Simulation summary

Crystal	Symmetry	Case	Method	Remark	Result	experiment
SnZnCa	No. 186	1 GPa	DFT (PBEsol)	-	theoretical bandgap energy 0.00 eV	-
potassium niobate (KNbO₃)	No. 148	-	DFT (PBEsol)	-	theoretical bandgap energy 3.97 eV	-
Ga₄BaGe₃	No. 123	-	DFT (PBEsol)	-	bulk elastic modulus 57 GPa	-
Zn₄S₃Te	No. 160	-	PBE0	-	theoretical bandgap energy 1.81 eV	-
SnNbTi₂	No. 225	-	DFT (PBEsol)	-	N(E) within ~0.2 eV of E_F 0.756 states/eV per atom; avg. Fermi velocity v_F 3.332 10⁵ m/s; shear modulus (VRH average) 42.76 GPa; E_Hill 116.8 GPa; elastic constant C11 185.9 GPa; elastic constant C12 125.1 GPa	-
Sr4Au4As3P	Imm2	-	r2SCAN meta-GGA	-	harmonic average of the effective mass of holes over crystal directions 0.140 m0	-
Fe2CoGe	C2/m	-	r²SCAN+rVV10	-	N(E) within ~0.4 eV of E_F 0.660 states/eV per atom; spin polarization near the Fermi level -45.75 %; largest local magnetic moment (spin contribution) 2.873 Bohr magnetons	-
Al₂GaBAs₄	No. 156	-	rev-vdW-DF2	-	E_f -0.18 eV/atom	-
NaF₃	No. 166	-	HSE06 hybrid DFT	-	V/N 12.1 Å³/atom	-
MnPt5	Cmmm	+2% biaxial strain in the (010) plane	HSE06 hybrid DFT	-	N(E) within ~0.2 eV of E_F 0.436 states/eV per atom; spin polarization near the Fermi level 9.08 %; largest local magnetic moment (spin contribution) 4.363 Bohr magnetons; strain energy 8.424 meV per atom; ⟨σ_∥⟩ (tension positive) 4.540 GPa	-
PbPdTi	No. 216	-	DFT-LDA	-	E_f -0.37 eV/atom	-
Cd₂PbSSe₂	No. 164	-	HSE06 hybrid DFT	-	theoretical bandgap energy 0.83 eV	-
Zn₅MgSe₄Te₂	No. 157	-	optB88-vdW	-	effective mass of electrons 0.12 m0	-
SnSi₇	No. 115	(001)-plane biaxial strain: +1%	r2SCAN meta-GGA	-	strain component in the direction normal to (001) -0.761 %	-
Mg2Cd3S3Se2	R3m	-	r2SCAN meta-GGA	-	V/N 25.7 Å³/atom	-
Ga₂CoNi	No. 123	-	HSE06 hybrid DFT	-	N(E) within ~0.2 eV of E_F 0.204 states/eV per atom; avg. Fermi velocity v_F 8.475 10⁵ m/s	-
Ga₂In₂PAs₃	No. 25	-	PET-OMAD-S (machine-learned potential)	-	lowest optical-branch frequency at the BZ center (negative for an imaginary mode) 47.88 cm-1	-
barium zincate (BaZnO₂)	No. 152	ε_[0001] = -3.6%, uniaxial	rigid-ion Morse (force field)	-	strain energy 4.026 meV per atom; applied uniaxial stress (σ > 0 for tension) -2.050 GPa	-
NbWSiP	Imm2	-	DFT-LDA	-	V/N 15.1 Å³/atom	-
VS2	R3m	-3.6% uniaxial strain along [1-100]	r²SCAN+D3(BJ)	without LO-TO splitting	top zone-centre optical mode 452 cm-1	unstrained VS2 (P-3m1): highest zone-centre phonon = 390 cm⁻¹ (powder, 5 K, far-infrared absorption in a CsI pellet)
Mg₄Se₇O	No. 146	-	DFT (PBEsol)	-	theoretical bandgap energy 1.03 eV	-
Au₉TiHf₂	No. 164	-	optB88-vdW	-	N(E) within ~0.4 eV of E_F 1.058 states/eV per atom; spin polarization near the Fermi level 18.32 %; largest local magnetic moment (spin contribution) 1.369 Bohr magnetons	-
Zn₂CdMgS₄	No. 82	-	DFT (PBEsol)	-	harmonic average of the effective mass of holes over crystal directions 0.414 m0; shear modulus (VRH average) 24.49 GPa; E_Hill 65.62 GPa; ω_max(Γ) of the simulation cell 343.6 cm-1; ΔH_mix relative to CdZnS₂ (I-42d) and MgZnS₂ (I-42d) -0.457 meV per atom; isotropic Poisson ratio (VRH) 0.340	-
CuAuCa₄	No. 97	(001)-plane biaxial strain: +1%	r2SCAN meta-GGA	without LO-TO splitting	top zone-centre optical mode 190 cm-1	-